DFT results

Crystal, Space group, Case, measured, Method, Remark, Average volume per atom [Å^3/atom]
NiCu, P-6m2, -, -, PBEsol, -, 10.8
tetragonal barium titanate, No. 99, -, volume 12.85 Å³/atom (diffraction), MACE-MPA-0+D3(BJ) (machine-learned potential), -, 13.0
monoclinic hafnium titanate (HfTiO4), No. 4, -0.8% biaxial strain in the (001) plane, -, PBEsol, -, 10.4
HfZr2TiN4, P2/m, +3.6% biaxial strain in the (001) plane, -, PBEsol, -, 11.6
monoclinic Ni3PdGe2Si2, No. 6, -, -, PET-OMat-S (machine-learned potential), -, 13.7
β-Sb2Te3, C2/m, -, Sb2Te3 (R-3m): volume 31.24 Å³/atom (diffraction), PBE+D3(BJ), -, 30.8
Cd2Zn3S4Se, R3m, -2.4% biaxial strain in the (0001) plane, -, Stillinger-Weber (force field), -, 21.5
cubic CsO4Cl, -, -, volume 21.01 Å³/atom (diffraction), PBE+D3(BJ), -, 21.0
tetragonal AlGaP2, No. 115, -, -, PBE, -, 21.1
hcp aluminum, No. 194, -, Al (Fm-3m): volume 16.41 Å³/atom (diffraction), PET-OMat-S (machine-learned potential), -, 16.5
trigonal ScIn2Cu3O6, No. 164, -, -, MACE-MPA-0 (machine-learned potential), -, 13.9
rhombohedral IrFe2OsTa4, No. 166, -1.2% uniaxial strain along [0001], -, PBE, -, 15.5
monoclinic C2Si3, No. 8, -1.2% uniaxial strain along [100], -, MACE-MPA-0 (machine-learned potential), -, 12.0
HgS, P63mc, -, HgS (F-43m): volume 25.05 Å³/atom (diffraction), PBE, -, 27.0
hexagonal MoWO4, No. 187, -, -, PET-MAD-S 1.6+D3(BJ) (machine-learned potential), -, 11.6
monoclinic Mo2W2S5Te3, No. 8, -1.5% biaxial strain in the (010) plane, -, PBE+D3(BJ), -, 20.3
MgCoO2, P3m1, -, -, PBE, not the ground state, 12.0
NbSiC2, P63mc, -, -, PBEsol, -, 12.2
Cd2Sb2Te5, P-3m1, +1.5% uniaxial strain along [11-20], -, PET-OMat-S+D3(BJ) (machine-learned potential), -, 29.6
Ge2SbGaTe5, P3m1, -3% biaxial strain in the (0001) plane, -, LDA, -, 25.6
trigonal MoNbS4, No. 164, +0.8% biaxial strain in the (0001) plane, -, r2SCAN+D3(BJ), -, 18.9
cubic PdNi3, No. 225, -, -, PBE, -, 12.2
antifluorite lithium selenide, -, -, volume 18.05 Å³/atom (diffraction), vdW-DF-C09, -, 18.0
rhombohedral PbZnSSe, No. 160, -, -, PBEsol, -, 21.9
hexagonal AlNbTiC, No. 187, -, -, r²SCAN, -, 14.2
PbZrO3, P4mm, -0.75% biaxial strain in the (001) plane, "unstrained PbZrO3 (Pbam): volume 14.25 Å³/atom (300 K, diffraction)", LDA, -, 14.0
hexagonal NbTaN2, No. 174, -3% uniaxial strain along [0001], -, PBE, -, 11.3
Pb3V2O7, I4/mmm, -, -, PBE, -, 13.2
trigonal MoZrHfN3, No. 156, -, -, PBE, -, 11.3
tetragonal SnTiSr2O6, No. 87, +2% uniaxial strain along [001], -, PET-OMAD-S (machine-learned potential), -, 12.6
Lu2ScAlO6, I4/m, -, -, SevenNet-0 (machine-learned potential), -, 11.1
FeCo7, Fmmm, -2% biaxial strain in the (010) plane, -, PBE, -, 10.8